Relaxed structures from a DFT study of Au on Zr's site in PbZrO3 (Pbam)

They can include metastable forms and reference structures, such as a clean host or a free molecule. Learned potentials proposed many of the starting structures, and made any amorphous part.

A periodic cell (AuO48Pb16Zr15, charge -4, atomic moments summing to 0.7 μB), relaxed in r2SCAN:
80
Lattice="-5.9157 0 8.2202 5.9157 0 8.2202 0 11.8259 0" pbc="T T T"
O 0.311 2.498 1.873
O -0.381 9.252 1.86
O 0.503 6.838 2
Au 0.142 4.684 2.098
Zr -1.456 7.403 2.061
O 0.015 11.811 2.5
Pb 1.3 1.698 3.794
Pb 1.776 7.314 3.857
Pb -1.179 10.382 3.987
O -1.34 1.843 4.123
O -1.503 7.722 4.096
O 1.306 9.934 4.112
O 1.653 4.055 4.244
Pb -1.714 4.419 4.178
O -2.992 5.984 5.762
O -0.058 11.731 5.921
O -2.991 0.05 6.003
O -0.045 5.858 6.01
O 2.984 5.888 5.954
O 3.042 11.724 6.016
Zr 1.535 10.363 6.112
Zr -1.497 1.467 6.162
Zr 4.361 1.459 6.166
Zr 1.405 4.442 6.202
Zr -1.414 7.38 6.155
Zr -4.33 10.335 6.175
O -2.984 8.847 6.267
O 0.119 2.841 6.514
O 2.993 2.906 6.484
O -2.871 2.998 6.528
O 2.86 8.78 6.476
O -0.045 8.89 6.495
Pb 4.187 4.454 8.123
O -4.151 4.901 8.106
Pb 1.752 7.448 8.119
Pb -1.16 10.274 8.1
O -1.194 1.064 8.235
O 4.721 1.085 8.222
Pb -4.631 1.562 8.207
Pb 1.243 1.586 8.2
O 4.216 7.026 8.227
O -1.719 7.161 8.214
Pb 4.647 10.302 8.152
O -4.692 10.653 8.218
O 1.234 10.679 8.217
O 1.812 4.787 8.268
Pb -4.229 7.246 8.269
Pb -1.985 4.375 8.448
O 0.182 2.838 10.006
O 3.101 3.015 10.013
O 2.781 8.72 9.98
O -0.172 9.086 10.021
O -2.696 2.967 10.138
O -3.157 8.722 10.174
Zr -1.474 1.371 10.27
Zr 4.382 1.45 10.263
Zr 1.44 4.431 10.296
Zr -1.359 7.399 10.25
Zr -4.414 10.338 10.261
Zr 1.546 10.337 10.258
O 0.106 5.987 10.411
O -2.973 11.808 10.42
O 3.06 11.716 10.464
O -2.786 5.968 10.598
O 0.119 0.036 10.664
O 2.951 5.939 10.717
Pb -2.05 4.348 12.023
O -1.304 1.744 12.346
O 1.6 4.055 12.325
O -1.473 7.775 12.331
O 1.333 9.992 12.322
Pb 1.175 1.421 12.397
Pb 1.747 7.299 12.367
Pb -1.109 10.286 12.409
O 0.044 0.004 14.019
O 0.064 5.971 14.228
Zr -1.44 7.347 14.337
Zr 1.41 4.427 14.368
O -0.174 9.03 14.569
O 0.123 2.844 14.669

A periodic cell (AuO48Pb16Zr15, charge -4, atomic moments summing to 0.5 μB), relaxed in r2SCAN with forces of up to 0.16 eV/Å left:
80
Lattice="-5.9157 0 8.2202 5.9157 0 8.2202 0 11.8259 0" pbc="T T T"
O -0.36 9.172 1.894
O 0.234 2.523 1.999
Au 0.291 4.539 2.062
O 0.303 6.552 2.112
O 0.02 11.814 2.478
Pb 1.767 7.291 3.864
Pb 1.317 1.679 3.959
O -1.841 1.664 4.103
O -1.636 7.767 4.11
O 1.315 9.988 4.121
Pb -1.153 10.379 4.065
Pb -1.798 4.402 4.212
O 1.742 4.041 4.279
O -2.927 5.898 5.731
O -0.071 11.726 5.92
O -0.029 5.892 5.984
O 2.959 5.918 6.002
Zr -1.463 1.471 6.133
Zr 1.527 10.353 6.142
O 3.016 11.755 6.112
Zr 4.385 1.452 6.18
Zr 1.4 4.45 6.209
Zr -1.422 7.389 6.175
Zr -4.363 10.358 6.211
O -2.94 11.802 6.186
O -3.15 8.709 6.252
O 2.834 8.78 6.445
O -0.112 8.924 6.38
O -2.823 3.027 6.487
O 0.089 2.897 6.608
O 3.025 2.937 6.553
Pb 4.122 4.388 8.149
O -4.08 4.879 8.086
Pb 1.739 7.416 8.052
Pb -1.253 10.383 8.12
O 4.785 1.082 8.232
O 4.186 7.092 8.232
O -1.725 7.197 8.219
Pb 4.638 10.338 8.174
O -4.762 10.627 8.239
O 1.146 10.612 8.216
O -1.173 1.062 8.254
Pb -4.66 1.584 8.283
Pb 1.219 1.578 8.268
O 1.778 4.82 8.274
Pb -1.885 4.349 8.35
Pb -4.256 7.198 8.4
O 3.106 2.996 9.911
O -2.636 3.011 10.043
O 2.65 8.652 10.014
O 0.206 2.845 10.068
O -0.299 9.156 10.126
O -3.261 8.636 10.194
O -2.814 11.6 10.234
Zr -1.52 1.355 10.317
Zr 4.337 1.395 10.302
Zr 1.452 4.448 10.303
Zr -1.356 7.39 10.259
Zr 4.371 7.461 10.283
Zr -4.416 10.334 10.277
Zr 1.484 10.333 10.252
O 3.065 11.625 10.272
O 0.132 6.008 10.403
O -2.82 5.984 10.586
O 0.146 0.084 10.665
O 3.107 5.799 10.675
Pb -2.018 4.326 11.961
O 1.685 4.024 12.332
O -1.528 7.756 12.337
O 1.348 10.018 12.337
Pb 1.225 1.457 12.381
O -1.295 1.759 12.37
Pb -1.12 10.245 12.397
Pb 1.779 7.443 12.501
O 0.047 0.009 14.061
O 0.096 5.999 14.244
Zr 1.405 4.434 14.386
Zr -1.435 7.349 14.355
O -0.208 9.039 14.529
O 0.123 2.866 14.704

A periodic cell (AuO48Pb16Zr15, charge -4, atomic moments summing to 0.8 μB), relaxed in r2SCAN with forces of up to 0.14 eV/Å left:
80
Lattice="-5.9157 0 8.2202 5.9157 0 8.2202 0 11.8259 0" pbc="T T T"
Au 0.868 3.877 1.251
O -0.058 8.898 1.871
Zr -1.472 7.431 2.088
O -0.172 11.696 2.331
O -0.185 5.928 2.51
O -0.084 2.66 2.859
Pb -1.438 4.363 3.865
Pb 1.507 6.82 3.866
O -1.719 7.862 4.129
O 1.335 10.056 4.122
O -2.03 1.486 4.164
Pb 1.416 1.686 4.196
O 1.763 4.338 4.205
Pb -1.137 10.411 4.214
O 0.06 0.074 5.724
O -2.91 5.899 5.683
O 0.051 2.863 6.021
O 0.019 5.943 5.966
Zr -1.524 1.431 6.15
O 2.92 5.982 6.072
Zr 1.564 10.334 6.148
O 3.051 11.734 6.098
Zr 1.422 4.417 6.208
Zr -1.441 7.356 6.15
Zr -4.355 10.307 6.229
O -2.775 11.571 6.247
O 3.011 2.955 6.416
O -3.229 8.604 6.389
O -0.215 9.055 6.357
O 2.848 8.796 6.495
O -2.926 2.908 6.588
Pb -4.603 1.548 8.044
O -3.842 5.065 8.023
Pb 4.26 4.322 8.121
O -1.085 1.149 8.213
O 4.683 1.296 8.25
O 1.631 4.664 8.247
O -1.691 7.132 8.197
Pb 1.842 7.365 8.157
Pb 4.737 10.226 8.249
Pb -1.241 10.263 8.237
O 1.148 10.768 8.185
Pb 1.358 1.387 8.281
Pb -1.71 4.403 8.263
O 4.27 7.089 8.258
O -4.712 10.529 8.254
Pb -4.113 7.325 8.396
O 0.035 8.878 9.899
O 2.916 8.92 9.919
O -2.432 3.169 10.049
O 3.282 3.223 10.04
O -2.902 8.929 10.072
O 2.629 0.241 10.231
O 0.409 2.6 10.195
O -3.13 0.163 10.302
Zr -1.486 1.365 10.27
Zr 4.377 1.393 10.31
Zr 1.472 4.431 10.288
Zr -1.346 7.403 10.315
Zr -4.358 10.335 10.315
Zr 1.494 10.321 10.281
O -0.085 5.761 10.376
O -2.923 6.104 10.523
O 2.824 6.037 10.573
O -0.17 11.613 10.621
Pb -1.926 4.367 11.935
Pb 1.381 1.54 12.217
O -1.506 1.716 12.318
O 1.655 4.008 12.321
O -1.355 7.728 12.344
O 1.386 10.028 12.341
Pb 1.782 7.353 12.459
Pb -1.158 10.332 12.533
O 0.016 11.785 14.112
Zr 1.492 4.441 14.321
O 0.094 5.943 14.296
Zr -1.493 1.466 14.361
Zr -1.426 7.318 14.355
O 0.128 2.858 14.522
O -0.229 9.033 14.592

A periodic cell (AuO96Pb32Zr31, charge -4, atomic moments summing to 0.7 μB), relaxed in r2SCAN:
160
Lattice="0 11.8259 -8.2202 0 -11.8259 -8.2202 -11.8314 0 -8.2202" pbc="T T T"
O -8.93 0.003 -22.487
Pb -10.526 1.715 -20.832
O -10.576 -1.821 -20.558
O -10.146 3.971 -20.384
O -5.882 0.007 -18.828
O -11.825 -5.896 -18.732
O -8.829 -0.069 -18.562
Zr -10.415 -7.384 -18.519
O -9.024 -3.063 -18.492
Zr -10.306 -1.473 -18.495
Zr -7.481 1.458 -18.482
Zr -10.403 4.472 -18.443
O -6.104 -2.785 -18.327
O -11.709 -8.939 -18.22
O -5.798 2.841 -18.207
O -11.717 2.869 -18.105
O -8.787 2.961 -18.04
O -10.077 -6.898 -16.564
Pb -7.131 -1.514 -16.48
Pb -4.721 1.515 -16.456
Pb -7.672 4.393 -16.451
Pb -10.585 -10.283 -16.447
O -7.632 -4.596 -16.442
Pb -10.177 -4.536 -16.36
O -10.634 -1.214 -16.428
O -4.733 -1.148 -16.435
O -7.063 1.052 -16.414
O -1.252 1.167 -16.446
Pb -10.588 1.575 -16.432
O -10.049 4.828 -16.382
O -7.662 7.089 -16.422
Pb -10.069 7.465 -16.449
Pb -7.924 -7.406 -16.181
O -5.765 2.839 -14.675
O -11.687 2.883 -14.706
O -8.717 3.045 -14.678
O -3.153 -3.117 -14.614
O -6.145 -2.692 -14.589
O -9.051 8.738 -14.606
O -11.519 -9.407 -14.541
O -8.589 -8.845 -14.523
O -9.097 -3.094 -14.451
O -2.782 3.089 -14.542
Zr -4.494 -7.4 -14.383
O -11.398 -4.959 -14.416
Zr -7.271 -4.418 -14.384
Zr -10.326 -1.457 -14.394
Zr -4.388 -1.49 -14.372
Zr -1.564 1.42 -14.396
Zr -7.448 1.464 -14.366
Zr -4.495 4.427 -14.377
Zr -10.404 4.454 -14.357
Zr -7.325 7.383 -14.388
Zr -10.327 10.344 -14.374
Au -11.615 -7.16 -14.343
O -5.777 -5.803 -14.274
O -8.858 -0.024 -14.211
O -3.014 -0.003 -14.175
O -5.902 5.918 -14.238
O -8.698 -5.851 -14.066
O -0.184 -0.219 -14.095
O -2.93 -5.957 -13.982
O -5.89 0.035 -13.954
O -11.745 0.119 -13.957
O -8.831 5.894 -13.986
O -2.991 5.954 -13.982
Pb -7.941 -7.473 -12.62
Pb -10.065 -4.485 -12.603
Pb -7.1 -1.475 -12.367
Pb -1.735 4.361 -12.387
Pb -4.775 -10.349 -12.304
O -7.274 -10.093 -12.298
O -4.328 -7.729 -12.325
Pb -1.794 -7.363 -12.3
Pb -4.151 -4.487 -12.34
O -7.358 -4.053 -12.311
O -1.625 -4.082 -12.335
O -4.598 -1.87 -12.314
O -10.558 -1.846 -12.321
Pb -1.181 -1.41 -12.284
Pb -10.635 1.413 -12.273
Pb -4.758 1.442 -12.28
O -7.261 1.841 -12.32
O -1.31 1.824 -12.32
O -10.162 4.042 -12.343
O -4.43 4.119 -12.32
Pb -7.673 4.501 -12.318
Pb -4.191 7.273 -12.278
Pb -10.027 7.428 -12.27
O -7.439 7.755 -12.35
O -4.559 9.967 -12.327
Pb -7.046 10.286 -12.204
O -2.945 -5.939 -10.659
O -5.921 -0.014 -10.666
O -8.841 5.925 -10.731
O -11.798 0.044 -10.623
O -3.047 5.987 -10.577
O -8.823 -5.96 -10.5
O -0.078 -0.074 -10.548
O -8.865 -0.015 -10.453
O -3.001 0.039 -10.439
O -5.917 5.921 -10.446
O -0.063 5.858 -10.408
Zr -1.548 -10.35 -10.277
Zr -4.512 -7.396 -10.276
O -5.809 -5.816 -10.333
Zr -7.363 -4.488 -10.31
Zr -1.423 -4.435 -10.289
Zr -10.307 -1.486 -10.289
Zr -4.396 -1.471 -10.272
Zr -7.468 1.485 -10.259
Zr -1.494 1.47 -10.277
Zr -4.505 4.427 -10.267
Zr -7.355 7.378 -10.26
Zr -1.419 7.378 -10.281
Zr -4.339 10.355 -10.275
O -2.866 -8.799 -10.12
O -3.143 -3.103 -10.019
O -8.969 -3.01 -9.962
O -0.162 -2.874 -10.036
O -5.729 2.783 -10.036
O -8.739 3.057 -9.985
O -3.1 8.76 -9.995
O -0.145 8.961 -9.96
O -6.058 -2.846 -9.934
O -2.833 3.035 -9.943
Pb -4.255 -4.412 -8.285
Pb -7.161 -1.611 -8.271
Pb -1.268 -1.45 -8.278
Pb -4.662 1.529 -8.25
Pb -4.146 7.365 -8.258
Pb -1.707 -7.38 -8.239
O -4.139 -7.067 -8.213
O -1.752 -4.838 -8.224
O -10.646 -1.117 -8.222
O -4.703 -1.08 -8.22
O -7.083 1.107 -8.225
O -1.223 1.092 -8.192
Pb -1.716 4.347 -8.236
O -4.163 4.78 -8.204
O -1.791 7.023 -8.212
Pb -1.179 10.286 -8.17
O -3.146 -3.064 -6.498
O -6.061 -2.836 -6.465
O -0.123 8.882 -6.511
O -5.692 2.777 -6.35
O -2.783 3.078 -6.415
O -0.428 -2.505 -6.309
Zr -1.514 -4.371 -6.174
Zr -4.388 -1.467 -6.171
Zr -7.402 1.366 -6.179
Zr -1.423 7.354 -6.155
Zr -1.516 1.486 -6.147
O -2.888 -0.048 -5.984
O -0.006 5.893 -5.961
O -5.861 -0.019 -5.748
Pb -1.195 -1.468 -4.223
O -1.616 -4.078 -4.104
O -1.306 1.856 -4.106
O -2.959 0.006 -2.219

A periodic cell (AuO48Pb16Zr15, charge -4, atomic moments summing to 0.7 μB), relaxed in r2SCAN with forces of up to 0.12 eV/Å left:
80
Lattice="-5.9157 0 8.2202 5.9157 0 8.2202 0 11.8259 0" pbc="T T T"
Au 0.379 4.809 1.593
O -0.052 8.827 1.75
O 0.289 2.424 1.946
Zr -1.472 7.406 2.101
O -0.211 11.552 2.235
O -0.188 6.289 3.227
Pb 1.24 1.738 3.885
Pb -1.599 4.532 3.994
O -1.316 1.635 4.087
Pb 1.706 7.325 4.069
O -1.88 8.029 4.129
O 1.296 10.057 4.096
O 1.585 4.008 4.195
Pb -1.2 10.494 4.153
O -2.881 5.868 5.598
O 2.925 5.928 5.845
O 0.01 11.787 5.947
O -0.019 5.94 6.05
O -2.893 11.725 6.022
O 3.1 11.703 6.006
Zr -1.524 1.456 6.138
Zr 4.392 1.492 6.13
Zr -1.48 7.397 6.135
Zr 1.562 10.388 6.127
Zr 1.387 4.454 6.172
Zr -4.376 10.337 6.205
O 0.079 2.861 6.44
O 2.949 2.88 6.408
O -2.872 2.961 6.375
O -3.232 8.662 6.398
O 2.785 8.737 6.403
O -0.166 8.967 6.383
Pb 4.2 4.461 8.049
O -3.923 4.846 7.996
Pb 1.253 1.54 8.113
Pb 1.741 7.449 8.14
Pb -1.171 10.274 8.148
O -1.199 1.086 8.21
O 4.711 1.107 8.179
Pb -1.772 4.352 8.238
O 1.737 4.775 8.223
O 4.133 7.042 8.23
O -1.757 7.091 8.183
O -4.717 10.701 8.209
O 1.231 10.662 8.204
Pb -4.643 1.64 8.258
Pb 4.735 10.339 8.326
Pb -4.195 7.173 8.448
O -0.085 8.953 9.916
O 0.295 2.696 10.032
O -2.602 3.072 10.023
O 3.164 3.062 9.973
O 2.819 8.763 9.996
O -2.992 8.876 10.071
Zr -1.501 1.393 10.237
Zr 4.358 1.432 10.224
Zr 1.436 4.418 10.258
O -0.051 5.832 10.326
Zr -1.379 7.403 10.272
Zr -4.377 10.341 10.274
Zr 1.513 10.328 10.268
O 2.86 0.018 10.425
O -3.082 0.108 10.379
O -3.023 6.151 10.589
O 2.97 5.876 10.67
O -0.033 11.738 10.653
Pb -2.123 4.402 11.894
Pb 1.169 1.461 12.226
O -1.308 1.796 12.302
O 1.528 4.01 12.276
O -1.397 7.729 12.33
O 1.333 9.955 12.33
Pb 1.759 7.444 12.403
Pb -1.156 10.326 12.493
O 0.059 0.021 13.971
Zr 1.437 4.436 14.284
O 0.085 5.988 14.353
Zr -1.424 7.365 14.36
O -0.259 9.079 14.574
O 0.09 2.91 14.688

A periodic cell (AuO48Pb16Zr15, charge -4, atomic moments summing to 0.7 μB), relaxed in r2SCAN with forces of up to 0.13 eV/Å left:
80
Lattice="-5.9157 0 8.2202 5.9157 0 8.2202 0 11.8259 0" pbc="T T T"
Au 0.445 4.609 1.557
O -0.01 8.777 1.745
O 0.336 2.297 2.035
Zr -1.467 7.397 2.109
O -0.27 11.457 2.237
O -0.141 6.212 3.091
Pb 1.273 1.667 3.99
Pb -1.552 4.51 3.972
O -1.356 1.573 4.107
Pb 1.655 7.245 4.098
O -1.808 7.966 4.138
O 1.302 10.037 4.114
O 1.628 3.953 4.201
Pb -1.195 10.451 4.198
O -2.848 5.834 5.594
O 2.946 5.891 5.845
O 0.022 5.925 5.975
O 3.104 11.676 6.033
O 0.018 11.75 5.957
Zr 4.42 1.462 6.15
O -2.884 11.682 6.068
Zr -1.523 1.419 6.155
Zr 1.412 4.41 6.176
Zr -1.468 7.358 6.166
Zr -4.376 10.305 6.228
Zr 1.573 10.349 6.153
O 0.095 2.822 6.405
O 2.965 2.848 6.433
O -2.859 2.925 6.391
O -3.228 8.615 6.382
O 2.8 8.702 6.428
O -0.151 8.932 6.414
O -3.854 4.837 7.981
Pb 1.27 1.49 8.14
Pb 4.21 4.411 8.072
O -1.181 1.071 8.228
O 4.738 1.102 8.2
Pb -1.715 4.308 8.222
O 1.702 4.734 8.227
O -1.728 7.044 8.199
O 4.17 7.009 8.248
Pb 1.759 7.43 8.169
Pb -1.167 10.234 8.181
O -4.709 10.69 8.229
O 1.24 10.654 8.221
Pb -4.619 1.602 8.299
Pb 4.742 10.316 8.357
Pb -4.191 7.086 8.511
O -0.04 8.891 9.9
O 3.193 3.042 9.973
O -2.557 3.067 10
O 2.853 8.774 10
O 0.328 2.641 10.088
O -2.933 8.892 10.075
Zr -1.508 1.355 10.255
Zr 4.37 1.39 10.254
Zr 1.452 4.394 10.267
O -0.051 5.789 10.348
Zr -1.367 7.376 10.3
Zr -4.372 10.293 10.291
Zr 1.509 10.303 10.294
O 2.808 0.04 10.422
O -3.132 0.122 10.388
O 2.992 5.843 10.647
O -3.031 6.15 10.601
O -0.072 11.677 10.661
Pb -2.097 4.367 11.894
Pb 1.189 1.452 12.206
O -1.335 1.765 12.312
O 1.568 3.975 12.281
O -1.36 7.699 12.344
O 1.344 9.931 12.346
Pb 1.775 7.418 12.463
Pb -1.165 10.294 12.535
O 0.056 11.809 13.988
Zr 1.464 4.395 14.287
O 0.126 5.971 14.35
Zr -1.407 7.326 14.373
O -0.247 9.043 14.585
O 0.094 2.894 14.666

A periodic cell (AuO48Pb16Zr15, charge -4, net moment 1 μB), relaxed in HSE06 with forces of up to 0.13 eV/Å left:
80
Lattice="-5.9157 0 8.2202 5.9157 0 8.2202 0 11.8259 0" pbc="T T T"
O 0.289 2.511 1.87
O -0.375 9.242 1.875
O 0.492 6.826 1.981
Au 0.12 4.685 2.105
Zr -1.457 7.411 2.062
O 0.012 11.809 2.478
Pb 1.255 1.719 3.785
Pb 1.792 7.311 3.811
Pb -1.133 10.388 3.976
O -1.33 1.811 4.126
O -1.507 7.697 4.092
O 1.299 9.966 4.112
Pb -1.752 4.411 4.156
O 1.658 4.063 4.255
O -2.991 5.985 5.759
O -2.98 0.04 6.029
O -0.048 5.859 6.033
O 2.986 5.889 5.998
O -0.053 11.732 5.953
O 3.023 11.746 6.037
Zr 1.543 10.37 6.112
Zr -1.505 1.46 6.161
Zr 4.348 1.456 6.171
Zr 1.393 4.452 6.195
Zr -1.407 7.374 6.155
O -2.984 8.845 6.244
Zr -4.314 10.332 6.177
O 0.126 2.84 6.499
O 3.018 2.926 6.482
O -2.864 2.997 6.503
O 2.863 8.792 6.459
O -0.055 8.893 6.478
Pb 4.143 4.442 8.121
O -4.133 4.892 8.093
Pb 1.798 7.474 8.104
Pb -1.114 10.26 8.086
O -1.189 1.107 8.236
O 4.72 1.113 8.221
Pb -4.685 1.576 8.2
Pb 1.195 1.597 8.19
O 4.207 7.074 8.231
O -1.711 7.186 8.213
Pb 4.699 10.291 8.153
O -4.692 10.619 8.219
O 1.238 10.631 8.219
O 1.805 4.737 8.268
Pb -4.215 7.227 8.264
Pb -1.996 4.349 8.439
O 0.19 2.834 10.025
O 2.78 8.729 10.009
O -0.172 9.08 10.042
O -2.675 2.964 10.149
O 3.113 3.027 10.052
Zr -1.347 7.394 10.246
O -3.163 8.724 10.199
Zr -1.481 1.357 10.271
Zr 4.37 1.451 10.264
Zr 1.429 4.433 10.297
Zr -4.399 10.345 10.263
Zr 1.55 10.344 10.261
O 0.099 5.976 10.392
O 3.052 11.726 10.445
O -2.977 11.808 10.407
O 0.113 0.034 10.647
O -2.776 5.973 10.593
O 2.946 5.94 10.703
Pb -2.068 4.348 12.012
O -1.298 1.72 12.35
O 1.577 4.096 12.328
O -1.464 7.756 12.332
O 1.33 10.03 12.327
Pb 1.122 1.409 12.402
Pb 1.796 7.293 12.364
Pb -1.063 10.262 12.43
O 0.045 0.007 14.051
O 0.055 5.963 14.259
Zr -1.435 7.34 14.331
Zr 1.402 4.429 14.37
O -0.171 9.024 14.557
O 0.128 2.845 14.658

A periodic cell (AuO48Pb16Zr15, charge -4, net moment 1 μB), relaxed in DD-RSH-CAM with forces of up to 0.13 eV/Å left:
80
Lattice="-5.9157 0 8.2202 5.9157 0 8.2202 0 11.8259 0" pbc="T T T"
O 0.253 2.498 1.866
O 0.493 6.821 1.881
Au 0.15 4.674 1.979
Zr -1.451 7.405 2.032
O -0.371 9.233 1.96
O -0.008 11.795 2.4
Pb 1.225 1.771 3.719
Pb 1.783 7.256 3.67
Pb -1.775 4.313 3.921
Pb -1.155 10.325 3.868
O -1.488 7.62 4.094
O 1.255 10.088 4.118
O -1.233 1.729 4.16
O 1.678 4.13 4.295
O -3.035 6.06 5.819
Zr -1.417 7.362 6.141
Zr 1.564 10.372 6.094
O 2.982 11.782 6.072
O -2.929 0.02 6.163
Zr 4.345 1.407 6.16
Zr -1.539 1.492 6.162
Zr 1.347 4.434 6.221
O 0.017 5.923 6.19
O -2.926 8.92 6.234
Zr -4.31 10.35 6.167
O -0.079 11.696 6.204
O 2.982 5.915 6.271
O 2.85 8.781 6.337
O 3.097 2.99 6.391
O -0.042 8.88 6.427
O 0.125 2.826 6.47
O -2.92 2.978 6.491
Pb 4.164 4.432 7.829
Pb -1.125 10.352 7.844
Pb 1.804 7.471 7.886
Pb -4.79 1.54 8.084
O -4.092 4.91 8.097
Pb -4.23 7.182 8.135
O 4.619 1.203 8.241
Pb 1.115 1.636 8.202
O -1.726 7.24 8.219
O 4.223 7.377 8.233
Pb 4.766 10.213 8.154
O 1.304 10.425 8.235
O -4.707 10.507 8.244
O -1.217 1.25 8.261
O 1.781 4.469 8.278
Pb -2.023 4.328 8.485
O 0.198 2.808 10.096
Zr -1.321 7.38 10.201
Zr 1.56 10.319 10.237
Zr -1.499 1.331 10.278
Zr 4.36 1.417 10.259
O -2.647 2.98 10.25
Zr 1.407 4.418 10.286
O 0.109 5.979 10.288
O -3.158 8.723 10.325
O 2.792 8.73 10.265
O -0.18 9.086 10.29
Zr -4.377 10.355 10.275
O 3.118 3.025 10.38
O -2.976 11.799 10.394
O 0.14 0.069 10.549
O 3.047 11.712 10.457
O -2.724 5.967 10.607
O 2.959 5.926 10.671
Pb -2.058 4.316 12.027
Pb 1.881 7.271 12.249
Pb -1.064 10.055 12.236
Pb 1.09 1.341 12.291
O 1.439 4.258 12.341
O -1.237 1.651 12.356
O -1.423 7.689 12.35
O 1.287 10.218 12.369
O 0.128 0.149 14.269
Zr 1.438 4.429 14.345
Zr -1.39 7.379 14.334
O -0.012 5.929 14.466
O -0.149 9.029 14.528
O 0.071 2.952 14.744
